Calculations on cubic Fe₃Ti₃C (space group Fd3̄m, No. 227) with DFT-PBE yield a V/N of 12.4 Å^3/atom. With DFT (r2SCAN), we obtain for tetragonal Sr₂SbTaO₆ (space group P4/mmm, No. 123) (at a pressure of 8 GPa) a V/N of 13.6 Å^3/atom. With SevenNet-0 (machine-learned potential), we obtain for LiLaZn4Ge4 (space group P4mm) a V/N of 19.6 Å^3/atom. Calculations on orthorhombic MnFe₃B₂ (space group Fmm2, No. 42) with PET-OMat-S (machine-learned potential) yield a V/N of 9.0 Å^3/atom. With DFT (LDA), we obtain for monoclinic NiPdGe₂ (space group P2₁/m, No. 11) (-3% equibiaxial strain in (001)) a V/N of 13.9 Å^3/atom. Calculations on Ga2GeSiO7 (space group Cm) with MACE-MPA-0 (machine-learned potential) yield a V/N of 11.4 Å^3/atom. Calculations on rhombohedral Ir₂FeSr₇O₁₂ (space group R32, No. 155) with PBE+U yield a V/N of 14.6 Å^3/atom. With MACE-MPA-0 (machine-learned potential), we obtain for monoclinic Ni₇PdSi₈ (space group Pm, No. 6) (+1% equibiaxial strain in (010)) a V/N of 12.5 Å^3/atom. Calculations on trigonal Te (space group P3₂21, No. 154) (+2.4% [0001] uniaxial strain) with r2SCAN+rVV10 yield a V/N of 34.2 Å^3/atom. Measurements on unstrained Te (P3121) find a volume of 34.00 Å³/atom (diffraction). Calculations on SnZr2CGe2 (space group I-4m2) (-3% biaxial strain in the (001) plane) with DFT-PBEsol yield a V/N of 22.9 Å^3/atom. With PBE+U, we obtain for monoclinic Fe₂K₂Ge₂O₇ (space group Cm, No. 8) a V/N of 13.2 Å^3/atom. Calculations on cubic Fe (space group Fm3̄m, No. 225) with rVV10 (remark: doubtful) yield a V/N of 10.3 Å^3/atom. Measurements on Fe (Im-3m) find a volume of 11.78 Å³/atom (298 K, diffraction). Calculations on rhombohedral Co₃IrSi₄ (space group R3, No. 146) with GFN1-xTB (tight binding) yield a V/N of 12.4 Å^3/atom. With DFT-PBEsol, we obtain for ZnB4Pb (space group Pmmm) a V/N of 11.3 Å^3/atom. With PET-OMat-S (machine-learned potential), we obtain for monoclinic ordered Ta₀.₆Nb₀.₄C (space group C2/m, No. 12) (-2.4% equibiaxial strain in (001)) a V/N of 11.0 Å^3/atom. Calculations on Sc2GaN3 (space group P-3m1) (-2.25% biaxial strain in the (0001) plane) with DFT-PBE yield a V/N of 10.6 Å^3/atom.